Computed values

Cd3MnAs2I2 (space group P3m1) by MACE-MPA-0 (machine-learned potential) => volume 34 Å³/atom
wurtzite cadmium(II) telluride, uniaxial strain ∥ [0001]: -1.5% by MACE-MPA-0+D3(BJ) (machine-learned potential) => volume 35 Å³/atom [lab value: unstrained CdTe (F-43m): volume 34.01 Å³/atom (diffraction)]
Tl3Al (space group P-6m2) by DFT (PBE) => volume 28 Å³/atom
Ti3NiSi4 (space group Pm) by DFT (PBEsol) => volume 14 Å³/atom
CrMoCN (space group Cm) by DFT (PBE) => volume 10 Å³/atom
Ni2MnGa (space group I4/mmm), uniaxial strain ∥ [100]: -3% by DFT (PBEsol) => volume 12 Å³/atom
CdZnS2 (space group P3m1), under biaxial strain of +2% in the (10-10) plane by DFT (PBEsol) => volume 22 Å³/atom
Hf2Ru2AsP (space group P-6) by DFT-LDA => volume 15 Å³/atom
orthorhombic tridymite (silicon(IV) oxide) (space group C222_1) by DFT (PBEsol) => volume 15 Å³/atom [lab value: volume 15.08 Å³/atom (diffraction)]
TaW2MoS8 (space group P3m1) by r2SCAN+D3(BJ) => volume 18 Å³/atom
Ag6SnSb (space group Pmm2), under biaxial strain of +2% in the (001) plane by DFT (PBE) => volume 20 Å³/atom
BCT-zinc monoxide by PW91 => volume 13 Å³/atom [lab value: ZnO (P63mc): volume 11.80 Å³/atom (diffraction)]
Ta3NbSe16I2 (space group F222), +2% uniaxial strain along [001] by DFT (PBEsol) => volume 26 Å³/atom
In2Ga4As5Sb (space group P3m1), uniaxial strain ∥ [11-20]: +2% by PBE+D3 => volume 26 Å³/atom
W2MoSe9 (space group Cmmm) by PET-OMAD-S (machine-learned potential) => volume 31 Å³/atom
ScBN2 (space group P-6m2) by DFT-LDA (remark: doubtful: it relaxed to a cell whose proportions differ from the given one's by over 8%) => volume 13 Å³/atom
Ir3Ni3GeSi2 (space group P-6), under biaxial strain of -1.5% in the (0001) plane by PET-OMat-S (machine-learned potential) => volume 13 Å³/atom
KBiZr2O6 (space group C2/m), under biaxial strain of +0.75% in the (010) plane by r2SCAN meta-GGA => volume 18 Å³/atom
lanthanum gallium oxide (space group Imma), under biaxial strain of -0.75% in the (010) plane by PET-MAD-S 1.6 (machine-learned potential) => volume 12 Å³/atom [lab value: unstrained LaGaO3 (Pnma): volume 11.74 Å³/atom (diffraction)]
CeOS (space group F-43m) by DFT-LDA => volume 18 Å³/atom
Sn4S5Se3 (space group Cm), Cm order with 54% unlike pairs by DFT-LDA => volume 23 Å³/atom
CaZrPd2Pb (space group Cmmm), pressure: 2 GPa by DFT (PBEsol) => volume 20 Å³/atom
ZrNi (space group P4/nmm), pressure: 7.5 GPa by DFT (PBE) => volume 16 Å³/atom [lab value: ZrNi (Cmcm) at ambient pressure: volume 16.65 Å³/atom (diffraction)]
ScB3N4 (space group C2/m) by r2SCAN+D3(BJ) => volume 10 Å³/atom
GaAlN2 (space group P3m1), P3m1 order with 12% unlike pairs by SevenNet-0 (machine-learned potential) => volume 11 Å³/atom
AgSnN (space group P63mc) by DFT (PBE) => volume 17 Å³/atom
GaAlP2 (space group Pmc21) by DFT (PBE) => volume 21 Å³/atom
La2FeTiS6 (space group Fm-3m) by MACE-MPA-0 (machine-learned potential) => volume 20 Å³/atom
A15 Mo3Pt (space group Pm-3n), -1% biaxial strain in the (111) plane by DFT (PBE) => volume 16 Å³/atom [lab value: unstrained Mo3Pt (Pm-3n): volume 15.50 Å³/atom (diffraction)]
alpha-trisilicon tetranitride (space group P31c), uniaxial strain ∥ [1-100]: -3% by r2SCAN meta-GGA => volume 10 Å³/atom [lab value: unstrained Si3N4 (P31c): volume 10.49 Å³/atom (diffraction)]
In2TeS (space group R-3m) by PET-OMAD-S (machine-learned potential) => volume 25 Å³/atom
Ce4Se3O4 (space group Amm2) by DFT (PBEsol) => volume 18 Å³/atom [lab value: volume 20.32 Å³/atom (293 K, diffraction)]